According to r2SCAN meta-GGA, monoclinic YAlB2O6 in #15 has a volume per atom of 8.6 A^3/atom.
According to r2SCAN+U, triclinic RuV2O6 in #2 has a volume per atom of 10.1 A^3/atom.
At the r2SCAN meta-GGA level, monoclinic SrLa2ZnO5 in #14 shows a volume per atom of 14.8 A^3/atom.
According to r2SCAN meta-GGA, orthorhombic Bi2MoO6 in #64 has a volume per atom of 13.4 A^3/atom. Experiment gives Bi2MoO6 (Pca21) a volume of 13.59 Å³/atom (diffraction).
At the r2SCAN meta-GGA level, triclinic Zr2Mo2Si in #2 shows a volume per atom of 18.1 A^3/atom.
According to r2SCAN+rVV10, rhombohedral AlSbO3 in #148 has a volume per atom of 13.9 A^3/atom.
According to r2SCAN+rVV10, monoclinic GaHfF7 in #14 has a volume per atom of 11.9 A^3/atom.
According to r2SCAN+rVV10, GaSn3S7 in R-3 has a volume per atom of 22.5 A^3/atom.